Calculated properties

Cu4Ga2NiPt5 (space group C2/m) by HSE06 -> atomic volume 13.5 A^3/atom
B2IrNiSr (space group I-4m2) by MACE-MPA-0 (machine-learned potential) -> lowest zone-center optical phonon frequency (negative if imaginary) 90.47 cm-1
AuBaMg2Zn (space group I4mm) by rev-vdW-DF2 -> heat of formation -0.42 eV/atom
KRb3AuICl2 (space group Pm) by PBEsol+D3(BJ) -> atomic volume 35.8 A^3/atom
CsCl-type RuSi (space group Pm-3m) by r2SCAN -> incompressibility 283 GPa
CoNi (space group R-3m) by HISS -> density of states within about 0.2 eV of the Fermi energy 0.107 states/eV per atom, spin polarization near the Fermi level 100 %, maximum local spin moment 1.817 μB; vs experiment: CoNi (alloy, Fm-3m): ordered moment 1.8 μB (for Co, neutron diffuse scattering)
Nb5Pb (space group P2/m) by r2SCAN+rVV10+SOC -> density of states within about 0.4 eV of the Fermi energy 0.765 states/eV per atom
Cd2SSe3Sn2 (space group R3m) by LAK -> calculated VBM–CBM gap 0.18 eV